- MnBaCl6 [R-3, no. 148]: GGA-PBE largest atomic moment 2.73 μB, magnetisation 0.00 T, lead of parallel spins over the best other order -3 meV per magnetic atom
- Mn2NiCu [Fm-3m]: r²SCAN largest atomic moment 3.79 μB, magnetisation 1.97 T, size of the spin polarisation at Fermi level 38 %, lead of parallel spins over the best other order 49 meV per magnetic atom
- MnLiO2 [C2/c, no. 15]: r2SCAN+U largest atomic moment 3.31 μB, magnetisation 0.00 T, lead of parallel spins over the best other order -25.1 meV per magnetic atom; vs measured: MnLiO2 (Pmmn): ordered moment 3.69 μB (for Mn, 11 K, neutron powder diffraction)
- HgNi4Y [F-43m, no. 216]: r²SCAN (remark: the magnetic order is undecided) largest atomic moment 0.23 μB, magnetisation 0.10 T, size of the spin polarisation at Fermi level 36 %, lead of parallel spins over the best other order 3 meV per magnetic atom
- Os4V2EuSi2 [I4/mmm, no. 139]: r²SCAN largest atomic moment 6.59 μB, magnetisation 0.00 T, size of the spin polarisation at Fermi level 0.0 %, lead of parallel spins over the best other order -23 meV per magnetic atom
- FeCuLaBaO5 [Pmmm, no. 47]: r2SCAN+U largest atomic moment 3.74 μB, magnetisation 0.00 T, lead of parallel spins over the best other order -49 meV per magnetic atom
- CuMnO5S [C2/c, no. 15]: r²SCAN largest atomic moment 4.08 μB, magnetisation 0.51 T, size of the spin polarisation at Fermi level 100 %, lead of parallel spins over the best other order 21 meV per magnetic atom
- Ni2Hg3Se2F6 [P-3m1, no. 164]: r²SCAN largest atomic moment 1.70 μB, magnetisation 0.20 T, lead of parallel spins over the best other order 0.0 meV per magnetic atom